DFT results

Within HSE06+D3, cesium antimonide [P63/mmc, hexagonal] is found to have an E_f of -0.44 eV per atom.
Within r²SCAN, LiNiPdF6 [P42nm] is found to have an E_f of -2.12 eV per atom.
LaNi2Sb2 [P4/nmm, tetragonal] was studied in r²SCAN+rVV10, where its E_f equals -0.76 eV per atom.
Pb2MnNbO6 [P1, triclinic] was studied in PBE+U, where its E_f equals -2.10 eV per atom.
Within r²SCAN+rVV10, zirconium diiodide [R-3, rhombohedral] is found to have an E_f of -0.98 eV per atom. Experiment gives ZrI2 (phase not stated) a formation enthalpy of -259 kJ/mol (298 K).
NaIO2F2 [Cmcm, orthorhombic] was studied in r²SCAN, where its E_f equals -1.51 eV per atom. Measurements on it find a formation enthalpy of -848.7 kJ/mol (298 K, solution calorimetry).
Ni3Se2S [Cmcm] was studied in r²SCAN, where its E_f equals -0.38 eV per atom.
Within GGA-PBE, LiCrGe [F-43m, cubic] is found to have an E_f of 0.12 eV per atom.